DFT results

Formula	Space group	Case	experiment	Functional	Remark	Calculated band-gap energy [eV]
tetragonal CePd2Ga2	P4/nmm	+1.5% (110) biaxial strain, out-of-plane dimension fixed	-	DFT (PBEsol)	-	0.00
Zr4HfO10	Immm	-	-	hybrid DFT (HSE06)	-	5.02
rhombohedral InGaO3	R-3c	at the lattice parameters of InAlO3	unstrained InGaO3 (β-Ga2O3 type, C2/m): band gap 3.3 eV (approximate)	vdW-DF	-	1.99
monoclinic NaAgIn2S4	C2/m	at p = 2 GPa	-	HSE06@PBE	-	2.06
In4Ga3AlN8	Pm	-	-	DFT (LDA)	-	0.54
hexagonal La2ZrN2S2	P-6m2	-	-	PBE0@PBE	-	2.08
2H-WSe2	-	-	band gap 1.16 eV (single crystal, indirect, photocurrent spectroscopy)	GW (G₀W₀@PBE)	doubtful	1.38
tetragonal VN	I4/mmm	at the lattice parameters of CrN	unstrained VN (NaCl type, Fm-3m): band gap 0 eV (a metal, no gap)	HSEsol	-	0.00
tetragonal CuInSe2	P-4m2	[001] axis strained by +3%, remaining dimensions unchanged	unstrained CuInSe2 (chalcopyrite, I-42d): band gap 1.01 eV (quoted experimental gap-composition relation)	hybrid DFT (HSE06)	-	0.52
ordered MoS1.5Se0.5	-	two-dimensional structure, -1% in-plane biaxial strain	-	HSE06@PBE	-	2.29
FeB-type HfSi	-	uniaxial strain ε = -2% along [100]	-	LAK	-	0.00
tetragonal Ni3Ag3Sn2	P4mm	at p = 4 GPa	-	DFT (PBEsol)	-	0.00
AgSbSe2	R-3m	-	AgSbSe2 (Fm-3m): band gap 0.58 eV (298 K)	DFT (LDA)	-	0.00
hexagonal ordered W0.5Mo0.5SeTe	P-6m2	-0.5% equibiaxial strain in (0001)	-	HSE06@PBE	doubtful: the step to a band edge, which was taken from another method's bands, may not hold here	1.18
Cs2LiLaF6	Fm-3m	-	-	SCAN	-	7.53
trigonal ZrSn4S8Se2	P3m1	-	-	HSE06@PBE	-	1.36